DFT results

LN (space group C2/m) / DFT-r2SCAN (remark: doubtful: it includes the strain energy of another functional's geometry) / formation energy -2.65 eV per atom; vs measured: LiNbO3 (R3c): formation enthalpy -1338 kJ/mol
niobium disulphide (space group R-3m) / DFT (LDA) / density of states within about 0.2 eV of the Fermi level 0.563 states/eV per atom / mean Fermi velocity 4.611 10⁵ m/s
ordered Hg0.2Zn0.8Se0.8Te0.2 (space group Imm2), (001) biaxial strain, ε = -1.2% / PBEsol+D3 / hole mass (harmonic mean over directions) 0.169 m_e / energy relative to the unstrained cell 1.392 meV/atom / mean in-plane stress, positive in tension -0.749 GPa
ordered Na0.5Li0.5NbS3 (space group R32) / MACE-MPA-0 (machine-learned potential) (remark: without LO-TO splitting) / highest zone-center phonon 394 cm⁻¹
CrHfN2 (space group P4/mmm) / DFT-PBEsol / volume 10.3 Å³ per atom
Cs2RbNi2Au5 (space group Amm2) / DFT-PBE / magnetic moment 0.05 μB per atom
ZrMoRu2N2 (space group P4mm), 4 GPa / DFT-PBE / density of states within about 0.2 eV of the Fermi level 0.768 states/eV per atom
polar orthorhombic zirconium dioxide, (001) biaxial strain, ε = +1% / DFT-r2SCAN (remark: doubtful) / electron effective mass 2.14 electron masses
B2NP (space group P3m1) / DFT-PBE / transverse speed of sound in a polycrystal 7.681 km/s / elastic Debye temperature 1216 K
α-quartz SiO2 (space group P3221) / DFT-PBE / volume 13.3 Å³ per atom; vs measured: volume 12.56 Å³/atom (diffraction)
RuPtCu2Al8 (space group C222) / DFT (LDA) / volume 14.8 Å³ per atom
β-germanium(IV) nitride, +1% (0001) biaxial strain, out-of-plane dimension fixed / DFT-PBE / mean distance to the nearest neighbour 1.871 Å / shortest distance from Ge to its first shell of neighbours 1.871 Å / longest distance from Ge to its first shell of neighbours 1.885 Å
MoSi2-type Zr2Pd (space group I4/mmm) / r²SCAN+rVV10 / bulk modulus 134 GPa
Ni6GeSi5 (space group Pmm2), -1.2% biaxial strain in the (001) plane / PET-OMat-S (machine-learned potential) / energy relative to the unstrained cell 3.035 meV/atom / mean in-plane stress, positive in tension -3.499 GPa
RuCo2Pt3Ni2 (space group P4mm) / MACE-MPA-0 (machine-learned potential) (remark: without LO-TO splitting) / highest zone-center phonon 224 cm⁻¹
Fe3Co2Pt (space group P-3m1), +3.38% shear, axes [11-20] and [0001] / EAM (force field) / energy relative to the unstrained cell 2.824 meV/atom / shear stress 2.324 GPa